compound  space group  system  method  remark  ionization energy [eV]  experiment
Ge2SSe  P21/m  sheet, 2 layers  r2SCAN  -  4.82  Ge2SSe (alloy, Pnma): ionisation energy = 5.6 eV (XPS)
MoSeTe  Cm  sheet, 1 layer  LDA  doubtful  5.08  -
CuLuNI  P3m1, no. 156  (11-20) surface plane, 7.4 Å film  PBEsol  -  4.03  -
Pb2SSe  P4mm  (110) surface, 9.2 Å film  PBEsol  -  4.46  -
BN  P-6m2  sheet, 3 layers  PBE0@PBE  -  6.97  -
baddeleyite-type TiO2  P21/c  (001) surface, 5.0 Å film  r2SCAN  -  7.81  TiO2 (P42/mnm): ionisation energy = 7.36 eV (single crystal, (001) face, photoelectron spectroscopy)
Mo4Se5S3  Cm  sheet, 1 layer  HSE06@PBE  doubtful  5.48  -
PtZrSn2S4Se4  -  Sn_Se^0 center (next to 1 Pt and 2 Sn) in a sheet, 36-atom cell  HSE06  doubtful  6.11  -